Calculated properties

## V3Mo2Cr4 in P-3m1, (10-10) surface, 10.8 Å film
N12 results
remark: doubtful: it includes the strain energy of another functional's geometry
γ_surf: 3.5 J/m^2

## rhombohedral Cd4O5Zn in R3m, (11-20) slab, film 3.5 angstroms in thickness
PBEsol results
computed smallest valence-to-conduction band gap at the same k-point: 1.132 eV
experiment: Cd0.8Zn0.2O (alloy, Fm-3m): optical gap = 2.52 eV (film, Optical gap)

## orthorhombic Ba3Cl2Si in Immm, (100) slab, film 9.4 angstroms in thickness
PET-OMAD-S+D3(BJ) (machine-learned potential) results
γ_surf: 0.7 J/m^2

## monoclinic Ag2Ba2S2Se in C2/m
PET-OMat-S+D3(BJ) (machine-learned potential) results
remark: without LO-TO splitting
highest-frequency Γ mode without LO–TO splitting: 237 1/cm

## Pb6SSe2Te3 in P3m1, neutral Se-on-Te antisite (site 1 of 3), 36-atom cell, from the pure elements
HSE06 results
remark: doubtful: it includes the strain energy of another functional's geometry
defect formation enthalpy ΔHf: -0.2 eV

## TiPt2Cu in P4/mmm, (110) surface, 4.6 Å film
r²SCAN+SOC results
density of states within about 0.2 eV of the Fermi energy: 0.388 states/eV per atom

## tetragonal Ru4Ti5Zn in P4/mmm, neutral titanium vacancy (site 1 of 3), periodic cell with 40 atoms
HISS results
density of states within about 0.4 eV of the Fermi energy: 0.267 states/eV per atom

## rhombohedral Cd2MgS4Zn in R3m, (11-20) slab, film 4.0 angstroms in thickness
HSE06 results
computed smallest valence-to-conduction band gap at the same k-point: 3.284 eV